Simulation summary

Task: estimate the GGA-PBE result for Cs2EuMg2Te4 in Ibam.
Answer: calculated smallest direct band-gap energy E_g,dir 0.51 eV

Q: What does HSE give for tetragonal Ba₂NF in I4₁/amd?
A: The calculated smallest direct band-gap energy E_g,dir is 1.21 eV.

Task: estimate the r2SCANh result for monoclinic CaCdB₂O₅ in P2₁/c.
Answer: calculated smallest direct band-gap energy E_g,dir 4.74 eV, ρ 3.97 g/cm^3 and energy above the convex hull of competing phases 8 meV/atom

Task: estimate the HSE result for Cs2PbSn in Cmm2.
Answer: calculated smallest direct band-gap energy E_g,dir 1.11 eV

Task: estimate the HSEsol result for tetragonal BaAg₂SiTe₄ in I-42m.
Answer: calculated smallest direct band-gap energy E_g,dir 0.61 eV and ρ 5.96 g/cm^3

Q: What does r2SCAN+rVV10 give for Na2CrCl4 in P21/c?
A: The calculated smallest direct band-gap energy E_g,dir is 1.35 eV.

Q: What does HSE give for monoclinic CaLu₂HfO₆ in P2₁?
A: The calculated smallest direct band-gap energy E_g,dir is 6.56 eV.

Task: estimate the HSE result for orthorhombic SbSeI in Pnma.
Answer: calculated smallest direct band-gap energy E_g,dir 2.07 eV

Q: What does HSE give for orthorhombic BaSi₂ in Pnma?
A: The calculated smallest direct band-gap energy E_g,dir is 1.41 eV.
Experimentally, BaSi2 (Pnma) has a smallest direct gap of 1.39 eV (film, 500 nm, 295 K, direct absorption edge from photocurrent spectrum).

Task: estimate the PBE0 result for cubic Be₂ScF₇ in Pa-3.
Answer: calculated smallest direct band-gap energy E_g,dir 10.36 eV, ρ 2.20 g/cm^3 and energy above the convex hull of competing phases -2 meV/atom

Q: What does GGA-PBE give for Cr2VO3Cl3 in Pmmn?
A: The calculated smallest direct band-gap energy E_g,dir is 0.30 eV.

Task: estimate the r2SCANh result for double perovskite Ba₂ZnMoO₆.
Answer: calculated smallest direct band-gap energy E_g,dir 3.54 eV, ρ 6.67 g/cm^3 and energy above the convex hull of competing phases -5 meV/atom

Task: estimate the HSE result for tetragonal K₂SrTa₂O₇ in I4/mmm.
Answer: calculated smallest direct band-gap energy E_g,dir 4.09 eV

Q: What does r²SCAN give for Li2MgMn3O6 in C2/m?
A: The calculated smallest direct band-gap energy E_g,dir is 0.67 eV.

Task: estimate the HSE result for monoclinic LiRhF₄ in P2₁/c.
Answer: calculated smallest direct band-gap energy E_g,dir 3.19 eV

Task: estimate the HSE result for vacancy-ordered double perovskite Cs₂ZrBr₆.
Answer: calculated smallest direct band-gap energy E_g,dir 3.88 eV
Measurements on Cs2ZrBr6 (Fm-3m) find an optical gap of 3.76 eV (nanostructure, UV-visible absorption onset).

Task: estimate the HSE result for Na3TaS4 in P-43n.
Answer: calculated smallest direct band-gap energy E_g,dir 3.46 eV

Task: estimate the r2SCAN+U result for CoFeO(AsO4) in C2/c.
Answer: calculated smallest direct band-gap energy E_g,dir 1.96 eV

Q: What does HSEsol give for monoclinic BiTh₃Se₄Cl in Pm?
A: The calculated smallest direct band-gap energy E_g,dir is 0.30 eV and the ρ is 9.14 g/cm^3.

Task: estimate the HSE result for orthorhombic LiAg₂I₃ in Cmme.
Answer: calculated smallest direct band-gap energy E_g,dir 3.00 eV

Q: What does HSE give for rhombohedral YBiTeI in R-3m?
A: The calculated smallest direct band-gap energy E_g,dir is 1.13 eV.

Task: estimate the r2SCAN+U result for triclinic BiMnVO₅ in P-1.
Answer: calculated smallest direct band-gap energy E_g,dir 2.18 eV
Experiment gives it a band gap of 1.8 eV (powder, diffuse reflectance).

Q: What does HSE give for orthorhombic Cs₂S₂ in Immm?
A: The calculated smallest direct band-gap energy E_g,dir is 2.95 eV.

Task: estimate the r2SCAN0 result for Li2ZrF6 in P-31m.
Answer: calculated smallest direct band-gap energy E_g,dir 10.54 eV, ρ 3.76 g/cm^3 and energy above the convex hull of competing phases -6 meV/atom

Q: What does r2SCAN0 give for orthorhombic BaZnF₄ in Cmc2₁?
A: The calculated smallest direct band-gap energy E_g,dir is 8.42 eV, the ρ is 5.26 g/cm^3 and the energy above the convex hull of competing phases is 2 meV/atom.

Task: estimate the HSE result for rhombohedral SrYb₄O₅ in R-3m.
Answer: calculated smallest direct band-gap energy E_g,dir 0.61 eV

Task: estimate the HSEsol result for monoclinic ordered Au₂Te₀.₃S₀.₇ in P2.
Answer: calculated smallest direct band-gap energy E_g,dir 1.09 eV, ρ 10.00 g/cm^3 and energy above the convex hull of competing phases 86 meV/atom

Task: estimate the r2SCANh result for monoclinic MgCd₂(O₂)₃ in C2/m.
Answer: calculated smallest direct band-gap energy E_g,dir 3.26 eV, ρ 5.36 g/cm^3 and energy above the convex hull of competing phases 250 meV/atom

Task: estimate the HSE result for rhombohedral BaSr₂Ta₂O₈ in R-3m.
Answer: calculated smallest direct band-gap energy E_g,dir 5.86 eV, ρ 6.29 g/cm^3 and energy above the convex hull of competing phases 79 meV/atom

Task: estimate the r2SCANh result for tetragonal NaBeP in P4/nmm.
Answer: calculated smallest direct band-gap energy E_g,dir 2.47 eV and ρ 2.22 g/cm^3

Q: What does r2SCAN+U give for triclinic Cs₃NiO₂(O₂) in P-1?
A: The calculated smallest direct band-gap energy E_g,dir is 0.11 eV.

Task: estimate the r²SCAN result for cubic Rb₂NiCl₆ in Fm-3m.
Answer: calculated smallest direct band-gap energy E_g,dir 0.80 eV